Calculated properties

PtCdS2 (space group P4/mmm); MACE-MPA-0 (machine-learned potential); bulk modulus B0: 110 GPa
rock-salt scandium nitride, in the HfN lattice; GGA-PBEsol; DOS within ~0.2 eV of EF: 0.026 states/eV per atom; polycrystalline shear modulus in the Voigt-Reuss-Hill approximation: 157.2 GPa; aggregate Young's modulus Y (VRH): 370.4 GPa; elastic constant C11: 382.1 GPa; elastic constant C12: 96.72 GPa; elastic constant C44: 167.7 GPa
ordered Ta0.75Nb0.25C (space group R-3m); DFT-LDA; formation energy from the elements: -0.7 eV per atom
CuPt-ordered GaP0.5As0.5; PW91; V/N: 23 A^3/atom
Ta2As3P (space group Cm), +1% uniaxial strain along [001]; PET-OMat-S (machine-learned potential); V/N: 18 A^3/atom
Pd4Ni2Si3 (space group Amm2); PET-OMat-S (machine-learned potential); formation energy from the elements: -0.6 eV per atom
Ti2VMoSi8 (space group C222); DFT-LDA; V/N: 13 A^3/atom
BiVBr6, 2D slab, uniaxial Δa/a0 = +1%, with a the shortest lattice vector; WC; electron affinity (EA): 5.7 eV
rock-salt silver chloride; GGA-PBEsol; average high-frequency dielectric constant: 5.470; mean long-wavelength refractive index: 2.339; optical anisotropy Δn (ne − no): 0.000 [measured: electronic permittivity = 3.92 (298 K), refractive index = 2.0105 (at 1500 nm, 297 K)]
orthorhombic LaTiO3 (space group Pnma); DFT-LDA; DOS within ~0.4 eV of EF: 0.449 states/eV per atom
RuCo3Si4 (space group R3), biaxially strained by +2% in the (0001) plane; GGA-PBEsol; DOS within ~0.2 eV of EF: 0.638 states/eV per atom; spin polarisation in the vicinity of the Fermi level: -46.02 %; largest local spin magnetic moment μ_spin: 0.265 Bohr magnetons
Sr4AlSbO8 (space group C2/m); r²SCAN; electron effective mass: 0.50 m_e
Al3PAs2 (space group Imm2); PBE0@PBE; calculated energy band gap: 2.8 eV
Fe2PtNi (space group P2/m); GGA-PBEsol; magnetic moment: 1.6 μ_B/atom
KBBF (KBe2BO3F2) (space group R32), biaxially strained by -1.5% in the (0001) plane; GGA-PBE; strain energy per atom: 4.787 meV per atom; half-trace of the in-plane stress tensor (compression negative): -3.925 GPa
ordered Ge2.5Si0.5N4 (space group R-3m); GGA-PBEsol (remark: without LO-TO splitting); highest Γ-point phonon frequency: 849 cm-1